According to DFT-PBEsol, a neutral Ge-on-S antisite (site 3 of 3) in a sheet of InGeS3 (30-atom cell) (remark: doubtful) has an E_vac − E_VBM of 5.4 eV.

According to DFT (r2SCAN), Ni5Sc [Cmmm] has a mean density of states in a window of roughly ±0.4 eV centred on E_F of 0.885 states/eV per atom, a spin polarization around the Fermi energy of -44.72 % and a maximum atom-resolved spin moment of 0.455 μ_B.

At the WC level, vanadium-site ruthenium (Ru_{V}) in VTa2O6 [P4_2/mnm] (1 in 4) (remark: not the ground state; doubtful: the moment doesn't fit the electron count, so bands are partly filled on this k-mesh) shows a total magnetic moment per cell of 8.503 μ_B and a maximum atom-resolved spin moment of 2.313 μ_B.

According to hybrid DFT (HSE06), the Zn2AuMg(100) surface [I4/mmm] (10.1 Å film) has a mean density of states in a window of roughly ±0.2 eV centred on E_F of 0.277 states/eV per atom.

According to r2SCAN+D3(BJ), a neutral V vacancy (next to 4 Mo, 4 Rh and 6 V) in V3Mo2Rh [P4/mmm] (24-atom cell, from the pure elements) has a formation enthalpy of 2.6 eV.

According to TM, Ce2O2S [P-3m1] has a magnetization M of 0.4 Bohr magnetons per atom.

According to hybrid DFT (HSE06), RaPtBr6 [R-3m] has an atomic volume of 34 A^3/atom.

At the HISS level, a neutral vacant strontium site (VSr) in Co3SrB2 [P6/mmm] (36-atom cell) shows a mean density of states in a window of roughly ±0.4 eV centred on E_F of 0.149 states/eV per atom.

According to r2SCAN+D3(BJ), bromine-site selenium (SeBr) in PtK2Br4 [P4/mmm] (1 in 16) has a total magnetic moment per cell of 1 μ_B.

At the hybrid DFT (HSE06) level, C14 Zn2Ti shows a mean density of states in a window of roughly ±0.4 eV centred on E_F of 0.326 states/eV per atom, a spin polarization around the Fermi energy of -3.29 % and a maximum atom-resolved spin moment of 1.251 μ_B.

According to hybrid DFT (HSE06), the AlAgS2(100) surface [Pna2_1] (9.9 Å film) has a calculated minimum direct energy gap of 2.934 eV. Measurements on bulk AlAgS2 (I-42d) find a band gap of 3.13 eV (single crystal, room-temperature gap).

At the SevenNet-l3i5 (machine-learned potential) level, the (100) surface of Y2Ni2Sn [P4/mbm] (10.9 Å film) shows a surface energy of 1.0 J/m².